Formula & Symmetry & System & experimental value & Theory & Remark & Result \\
\hline
GaIn₃P₄ & I4̄2m, No. 121 & - & - & DFT-r2SCAN & - & ΘD (elastic) 334.5 K \\
Zn₂PbSrO₂S₂ & P3m1, No. 156 & - & - & r²SCAN+rVV10 & doubtful & hole effective mass mh* harmonically averaged over directions 1.425 m_e \\
BaSiO₃ & R3̄m, No. 166 & biaxial ε∥ = -1.5%, (0001) plane & - & DFT-PBEsol & doubtful: two programs disagree under PBEsol & E_strain 6.643 meV per atom \\
SrGeBr₆ & Fm3̄m, No. 225 & - & - & evGW0@r²SCAN & - & theoretical lowest direct band-gap energy E_dir 3.020 eV \\
orthorhombic MgSiN2 & Pna21 & - & - & DFT-r2SCAN & - & hole effective mass mh* harmonically averaged over directions 1.405 m_e \\
InBa₅ & P4/mmm, No. 123 & -1% [100] uniaxial strain & - & PET-OMat-S (machine-learned potential) & - & volume per atom 55.8 A^3/atom \\
IrSrBaO₄ & I4mm, No. 107 & - & - & DFT-r2SCAN & - & volume per atom 14.7 A^3/atom \\
B₄NPAs₂ & P4̄m2, No. 115 & - & - & AM05 & - & heat of formation 0.00 eV/atom \\
YGe₂ & I4₁/amd, No. 141 & - & - & WC & - & near-Fermi-level density of states (DOS, window half-width ≈ 0.2 eV) 0.344 states/eV per atom \\
double perovskite TaAlSr₂O₆ & Fm3̄m, No. 225 & - & - & DFT-r2SCAN & doubtful: two programs disagree under PBEsol & k at 193 nm 0.835 \\
Co₄Fe₄SiGe₃ & Pm, No. 6 & - & - & DFT-HSE06 & - & theoretical energy gap 0.00 eV \\
monoclinic tetrathiafulvalene (C₆H₄S₄) & - & +1.5% (001) biaxial strain, out-of-plane dimension fixed & - & r²SCAN+D4 & doubtful & conduction-band effective mass 1.42 m_e \\
Cd₃S₂Se & R3m, No. 160 & - & - & DFT-r2SCAN & - & conduction-band effective mass 0.13 m_e \\
Y2Si2O7 & P21/m & - & volume 12.79 Å³/atom (diffraction) & DFT-r2SCAN & - & volume per atom 12.9 A^3/atom \\
In₂B₂N₃As & R3m, No. 160 & - & - & DFT-PBEsol & - & volume per atom 12.8 A^3/atom \\
C₈O₄Te₂ & Pnnm, No. 58 & biaxial ε∥ = +2%, (001) plane & - & rVV10 & - & wavenumber of the lowest-lying optical phonon at the Brillouin zone centre (negative if imaginary) 21.56 cm^-1 \\
Pb₃CaGe₂O₈ & C2, No. 5 & -1% [010] uniaxial strain & - & DFT-HSE06 & - & theoretical lowest direct band-gap energy E_dir 4.126 eV; hole effective mass mh* harmonically averaged over directions 1.522 m_e; E_strain 0.476 meV per atom; uniaxial stress σ (positive in tension) -0.997 GPa \\
cubic Mg₂Si & - & - & smallest direct gap 2.17 eV (roughly, at 77 K, by reflectivity) & DFT-HSE06 & - & theoretical lowest direct band-gap energy E_dir 2.623 eV \\
WBi₂O₆ & C2/m, No. 12 & -3% (100) biaxial strain, out-of-plane dimension fixed & - & PET-OMAD-S (machine-learned potential) & - & E_strain 27.27 meV per atom; mean in-plane stress σ∥ (positive = tensile) -11.29 GPa \\
CH₂ClI & Pna2₁, No. 33 & +1% (001) biaxial strain, out-of-plane dimension fixed & - & r²SCAN+D3(BJ) & - & hole effective mass mh* harmonically averaged over directions 2.815 m_e \\
Cu₄AuHf & F4̄3m, No. 216 & - & - & PET-MAD-S 1.6 (machine-learned potential) & without LO-TO splitting & highest optical phonon frequency at Γ 349 cm^-1 \\
VCa₂O₄ & Pbam, No. 55 & ferromagnetic configuration & - & DFT-PBEsol & - & largest single-site spin moment (m_max) 0.962 μ_B \\
CO₂ & Pnma, No. 62 & pressurized to 4 GPa & - & HSE06+D3 & doubtful: two programs disagree under rVV10 & wavenumber of the lowest-lying optical phonon at the Brillouin zone centre (negative if imaginary) 66.58 cm^-1 \\
SnNa₂Cl₄ & Cmmm, No. 65 & - & - & DFT-r2SCAN & doubtful & conduction-band effective mass 0.70 m_e \\
C₆H₁₁Cl₃O₂ & P2₁/c, No. 14 & pressurized to 2 GPa & C6H11Cl3O2 (P21/c) at ambient pressure: volume 10.45 Å³/atom (223 K, diffraction) & rVV10 & - & volume per atom 9.0 A^3/atom \\
ScLaO₃ & P2/c, No. 13 & with the lattice vectors of LaLuO₃ & unstrained ScLaO3 (Pnma): band gap 6.0 eV (onset of optical conductivity) & HISS & - & theoretical energy gap 5.54 eV \\
SnCd₄Se₅ & R3̄m, No. 166 & - & - & MACE-MPA-0 (machine-learned potential) & without LO-TO splitting & highest optical phonon frequency at Γ 157 cm^-1 \\
Mo₂SSe₂Te & P3m1, No. 156 & biaxial ε∥ = +1%, (0001) plane & - & r²SCAN+rVV10 & - & E_strain 2.547 meV per atom; mean in-plane stress σ∥ (positive = tensile) 2.080 GPa \\
MoF₆ & Im3̄m, No. 229 & pressurized to 6 GPa & - & rev-vdW-DF2 & without LO-TO splitting & highest optical phonon frequency at Γ 791 cm^-1 \\
Ni₃PtPd₂ & R3̄m, No. 166 & - & - & EAM (force field) & - & elastic stiffness c44 41.90 GPa; νH 0.377; longitudinal wave velocity of the polycrystalline aggregate 4.473 km s⁻¹; vt (polycrystal) 1.985 km s⁻¹; ΘD (elastic) 285.2 K \\
Ta2W3N5 & Amm2 & -1% biaxial strain in the (001) plane & - & DFT-r2SCAN & - & a 2.859 angstrom; lattice parameter b 2.861 angstrom; c-axis length 25.26 angstrom; D_calc 15.81 g/cm3; mean nearest-neighbour distance 2.190 angstrom; d_min(N–first shell) 2.181 angstrom \\
Ga₄Zr₄TiHf & P4/m, No. 83 & - & - & DFT-r2SCAN & - & heat of formation -0.61 eV/atom \\